Within PBEsol on HSE06 bands+SOC, ZnTiN2 in I-42d is found to have a μh in the basal plane at 300 K of 79.41 cm2/V·s, a c-axis hole mobility at 300 K of 64.72 cm2/V·s, an average μh in the strain plane at 300 K of 79.41 cm2/V·s and a hole mobility μ⊥ at 300 K (perpendicular to the strain plane) of 64.72 cm2/V·s. Within r²SCAN, ScHfZr3 in Cm (+2.4% (001) biaxial strain, out-of-plane dimension fixed) (remark: without LO-TO splitting) is found to have a maximum zone-center phonon frequency (no LO-TO splitting) of 186 1/cm. Within r²SCAN, B2PSb in R3m ((0001) in-plane biaxial strain of +3%) is found to have an a of 3.573 angstrom, a c-axis length of 16.96 angstrom, a ρ_calc of 4.630 g cm⁻³, a mean nearest-neighbor separation of 2.061 angstrom, a min. P–1NN distance of 1.937 angstrom and a longest P–X distance (X = first-shell neighbor) of 2.150 angstrom. ordered Zr0.5Ti0.5Zn5 in C2/m was studied in HSE, where its cell volume per atom equals 15.6 Å³ per atom. Within GGA-PBEsol, CuIn3P2Se2 in P-4m2 is found to have a cell volume per atom of 24.8 Å³ per atom. LiSi2P3 in Imm2 was studied in HISS, where its cell volume per atom equals 18.7 Å³ per atom. YNaO2 in C2/m was studied in GGA-PBEsol (remark: doubtful: it relaxed to a cell whose proportions differ from the given one's by over 8%), where its cell volume per atom equals 13.7 Å³ per atom. Measurements on YNaO2 (C2/c) find a volume of 13.62 Å³/atom (diffraction). CaPbHf2O6 in Imm2 was studied in r²SCAN, where its calculated energy gap equals 3.85 eV.